{"formula": "GaAlO₃", "sg": "Cm, no. 8", "case": "-1% (001) biaxial strain", "xc": "PBEsol", "remark": "doubtful", "hole mass (harmonic mean over directions) [m_e]": 3.229}
{"formula": "ordered Sc₀.₈In₀.₂N", "sg": "R-3m, no. 166", "case": "uniaxial strain ε = -0.5% along [11-20]", "xc": "LDA", "lattice constant c [Å]": 38.55, "density [g/cm³]": 5.426, "mean distance to the nearest neighbour [Å]": 2.222, "shortest distance from Sc to its first shell of neighbours [Å]": 2.201, "longest distance from Sc to its first shell of neighbours [Å]": 2.239, "mean transverse strain [%]": 0.108}
{"formula": "rock-salt lead(II) telluride", "sg": "Fm-3m, no. 225", "case": "uniaxial strain ε = +1.5% along [111]", "xc": "PBE", "energy relative to the unstrained cell [meV/atom]": 0.926, "uniaxial stress, positive in tension [GPa]": 0.576}
{"formula": "TiVMnFe", "sg": "P4mm, no. 99", "case": "at 10 GPa", "xc": "WC", "calculated band gap [eV]": 0.0}
{"formula": "double perovskite strontium copper tellurate", "case": "+0.8% (001) biaxial strain", "xc": "r²SCAN", "largest spin moment on one atom [μB]": 0.681, "energy relative to the unstrained cell [meV/atom]": 0.997, "mean in-plane stress, positive in tension [GPa]": 1.686, "experiment": "unstrained Sr2CuTeO6 (I4/m): ordered moment 0.69 μB (for Cu, at 1.5 K, by neutron diffraction)"}
{"formula": "platinum dibismuthide (PtBi₂)", "sg": "P31m, no. 157", "xc": "LDA", "density of states within about 0.4 eV of the Fermi level [states/eV per atom]": 0.415}
{"formula": "stannic oxide (SnO₂)", "sg": "P4₂/nmc, no. 137", "xc": "PBEsol", "remark": "doubtful", "mean electronic relative permittivity": 5.679, "long-wavelength refractive index (mean over directions)": 2.383, "experiment": "SnO2 (P42/mnm): electronic permittivity 4.1 (approximate value); SnO2 (tetragonal, P42/mnm): refractive index 1.997 (293 K)"}
{"formula": "B2 MgAg", "sg": "Pm-3m, no. 221", "xc": "PET-OMat-S (machine-learned potential)", "longitudinal speed of sound in a polycrystal [km/s]": 4.105, "transverse speed of sound in a polycrystal [km/s]": 2.182, "elastic Debye temperature [K]": 274.3}
{"formula": "PbCaTi₂O₆", "sg": "P4/mmm, no. 123", "case": "at 4.5 GPa", "xc": "SevenNet-0 (machine-learned potential)", "volume [Å³/atom]": 12}
{"formula": "hcp Li", "sg": "P63/mmc", "xc": "PBE+D3", "density of states within about 0.2 eV of the Fermi level [states/eV per atom]": 0.478, "mean Fermi velocity [10⁵ m/s]": 7.605}
{"formula": "ordered Hf₀.₅Zr₀.₅Se₂", "sg": "R-3m, no. 166", "case": "at 6 GPa", "xc": "PBEsol", "volume [Å³/atom]": 20}
{"formula": "NbSiC2", "sg": "P3m1", "case": "-1.6% biaxial strain in the (0001) plane", "xc": "PBE", "density of states within about 0.2 eV of the Fermi level [states/eV per atom]": 0.278, "energy relative to the unstrained cell [meV/atom]": 7.547, "mean in-plane stress, positive in tension [GPa]": -6.046}
{"formula": "NiAs-type IrSn", "xc": "CHGNet 0.3.0 (machine-learned potential)", "lowest optical phonon at the zone centre (negative if imaginary) [cm⁻¹]": 31.48}
{"formula": "ordered Ge₀.₅Si₀.₅O₂", "sg": "C2, no. 5", "case": "-3% (001) biaxial strain", "xc": "PET-MAD-S 1.6 (machine-learned potential)", "volume [Å³/atom]": 15}
{"formula": "NbW3S7Se", "sg": "P3m1", "case": "+2% uniaxial strain along [1-100], other dimensions held", "xc": "PBE+D3(BJ)", "mean distance to the nearest neighbour [Å]": 2.434, "shortest distance from S to its first shell of neighbours [Å]": 2.411, "longest distance from S to its first shell of neighbours [Å]": 2.458}
{"formula": "PtPdGeSi", "sg": "Pmc2₁, no. 26", "case": "uniaxial strain ε = +0.8% along [001]", "xc": "revPBE", "density of states within about 0.2 eV of the Fermi level [states/eV per atom]": 0.246}
{"formula": "tin(IV) sulfide (SnS₂)", "sg": "Fd-3m, no. 227", "case": "+1% biaxial (001) strain at constant perpendicular cell length", "xc": "PBE", "remark": "doubtful", "static dielectric constant": 14, "experiment": "unstrained SnS2 (P-3m1): static permittivity 6.2 (along c, infrared reflectivity)"}
{"formula": "ordered Ba₀.₅Sr₀.₅ZrO₃", "sg": "Pmm2, no. 25", "xc": "MACE-MPA-0 (machine-learned potential)", "lowest optical phonon at the zone centre (negative if imaginary) [cm⁻¹]": 54.45}
{"formula": "Al2SeS", "sg": "R3m", "xc": "PBE+D3(BJ)", "volume [Å³/atom]": 23}
{"formula": "Nb₃Co₃Ge₂Si", "sg": "P-62m, no. 189", "case": "-1% (10-10) biaxial strain", "xc": "PET-OMat-S (machine-learned potential)", "volume [Å³/atom]": 14}
{"formula": "Bi2RuAlO6", "sg": "R-3", "xc": "MACE-MPA-0 (machine-learned potential)", "remark": "without LO-TO splitting", "highest zone-center phonon [cm-1]": 578}
{"formula": "NbWO₅", "sg": "Amm2, no. 38", "case": "-2.4% (001) biaxial strain", "xc": "PBE", "volume [Å³/atom]": 13}
{"formula": "ordered Hf₀.₄Zr₀.₆N", "sg": "R-3m, no. 166", "xc": "PBE", "calculated band gap [eV]": 0.0}
{"formula": "Cd₂ZnTe₃", "sg": "P3m1, no. 156", "case": "-2.4% (0001) biaxial strain", "xc": "PET-OMat-S (machine-learned potential)", "energy relative to the unstrained cell [meV/atom]": 8.894, "mean in-plane stress, positive in tension [GPa]": -1.776}